| Formula | Space group | Case | Functional | Remark | Result | measured |
|---|---|---|---|---|---|---|
| Ag2Cl | P-3m1 | - | r²SCAN | - | mean atomic volume 19.4 Å³ per atom | - |
| ordered Hg0.25Zn0.75S | Pm | under 6 GPa | Stillinger-Weber (force field) | - | mean atomic volume 19.8 Å³ per atom | - |
| ReO3-type WO3 | - | biaxial ε∥ = -1%, (001) plane | PET-OMAD-S (machine-learned potential) | without LO-TO splitting | ω_max(Γ) 626 cm⁻¹ | - |
| AgZn2GaO4 | P2/m | - | MACE-MPA-0 (machine-learned potential) | - | E_f -1.30 eV/atom | - |
| AlB7P8 | Imm2 | - | GGA-PBEsol | doubtful: it includes the strain energy of another functional's geometry | E_f 0.19 eV/atom | - |
| GaLi2BC2 | P-6m2 | - | GGA-PBEsol | - | lattice parameter a 3.110 angstrom; lattice parameter c 7.250 angstrom; density ρ 3.239 g/cm^3; average nearest-neighbor distance ⟨dNN⟩ 2.007 angstrom | - |
| InPbLi2 | P4/mmm | P4/mmm-type order, 67% pairs of dissimilar atoms | GGA-PBE | doubtful | density of states N(E) averaged over approximately EF ± 0.4 eV 0.328 states/eV per atom | - |
| NiCoSi2 | P4/mmm | - | GGA-PBE | - | density of states N(E) averaged over approximately EF ± 0.2 eV 0.532 states/eV per atom; average Fermi velocity 4.096 10⁵ m/s | - |
| Ba2CsPI2 | P-6m2 | - | DFT-LDA | - | mean atomic volume 40.5 Å³ per atom | - |
| ordered W0.5Mo0.5Se2 | P-6m2 | biaxial ε∥ = +1.2%, (0001) plane | GW (G0W0@PBE) | doubtful | calculated band gap 1.20 eV | W0.5Mo0.5Se2 (monolayer, P63/mmc): optical gap 1.63 eV (monolayer, 12 K, photoluminescence) |
| beta-PtTi | - | - | r²SCAN | - | mean atomic volume 15.8 Å³ per atom | volume 16.26 Å³/atom (diffraction) |
| ZnSnO3 | C2/m | -2% uniaxial strain along [010] | PET-OMat-S (machine-learned potential) | - | E_strained − E_unstrained 3.578 meV per atom; uniaxial stress (tension positive) -4.503 GPa | - |
| Co6ScGe6 | P6/mmm | - | GGA-PBE | - | mean atomic volume 13.2 Å³ per atom | - |
| hexagonal InN | - | biaxial ε∥ = -3.6%, (11-20) plane | MACE-MPA-0 (machine-learned potential) | - | min. optical phonon freq. at Γ (imag. as negative) 87.47 cm⁻¹ | - |
| Sn2Cr3O9 | Cc | - | PBE+U | - | net magnetic moment μ 0.29 μB per atom | - |
| 24R-SiC | - | biaxial ε∥ = +1%, (0001) plane | GFN1-xTB (tight binding) | - | me* 0.59 m₀ | unstrained SiC (phase not stated): electron mass 0.6 m_e |